Calculated properties

| crystal | symmetry | system | method | result | expt. |
|---|---|---|---|---|---|
| InSe | R3m | sheet, 1 layer | HSE03 | electron affinity χ 4.10 eV | InSe (layered, R3m): electron affinity 4.45 eV (few layers) |
| GeS | R3m, No. 160 | - | HSE06 | theoretical electronic band gap 0.95 eV | GeS (orthorhombic layered, Pnma): band gap 1.69 eV (80 K, optical absorption) |
| CsBSe<sub>3</sub>(001) | P2<sub>1</sub>/c, No. 14 | 6.1 Å film | HSE06@PBE | theoretical minimum vertical band gap 2.549 eV | - |
| lanthanum scandium niobium oxide (LaScNb<sub>2</sub>O<sub>8</sub>) | C2, No. 5 | - | MACE-MPA-0 (machine-learned potential) | E<sub>f</sub> -3.16 eV per atom | - |
| ordered Zr<sub>0.5</sub>Ti<sub>0.5</sub>Si(010) | Pmc2<sub>1</sub>, No. 26 | 5.1 Å film | PBEsol | E<sub>surf</sub> 2.50 J m⁻² | - |
| gallium selenide (GaSe) | - | freestanding sheet | r2SCAN | ionisation energy 6.12 eV | - |
| CdSnAsP | I212121 | - | PBE | mass per unit volume 5.044 g/cm³; average nearest-neighbor distance ⟨d<sub>NN</sub>⟩ 2.597 angstrom; a 6.054 angstrom; lattice constant b 6.121 angstrom; cell parameter along the c axis 11.97 angstrom; average distance between As and its 4 nearest neighbours 2.661 angstrom | - |
| MoTa<sub>2</sub>CN<sub>2</sub>(010) | Amm2, No. 38 | 18.2 Å film | r2SCAN | theoretical electronic band gap 0.00 eV | - |